First-principles data

ceria (cerium dioxide) (Fm-3m) / HSE / calculated smallest direct gap: 3.745 eV [measured: smallest direct gap 3.37 eV (fluorite, powder, diffuse reflectance)]
InGaPSb (Pm) / GGA-PBE / calculated band gap: 0.00 eV
silver chromium diselenide (11-20) surface (R3m), slab thickness = 5.6 Å / GGA-PBE / work function: 5.04 eV
ScSnSbTe4 (R3m) / HSEsol / calculated band gap: 0.59 eV
gallium arsenide (110) surface, slab thickness = 22.4 Å / optB88-vdW / electron affinity: 4.59 eV [measured: electron affinity 4.07 eV (single crystal, (110) face, photoelectric threshold minus gap)]
PdNiZn2 (Pmmm), Cd substituting for Pd, 1 in 8 / GGA-PBE / lattice constant a: 2.807 Å / lattice constant b: 3.409 Å / lattice constant c: 5.635 Å / mean distance from the doped site to its 12 nearest neighbours: 2.764 Å / change in volume per atom: 1.504 %
ZrNbN2 (P-6m2), carbon-on-nitrogen substitution, substitution level 1/18 / GGA-PBE / lattice constant a: 3.079 Å / lattice constant c: 5.555 Å / mean distance from the doped site to its 6 nearest neighbours: 2.247 Å / change in volume per atom: 0.308 %
Ba2Zr6BCl17 (I4/m), sulfur-on-chlorine substitution (site 4 of 4), substitution level 1/17 / GGA-PBEsol (remark: doubtful) / net spin moment of the cell: 1 μB / largest spin moment on one atom: 0.139 μB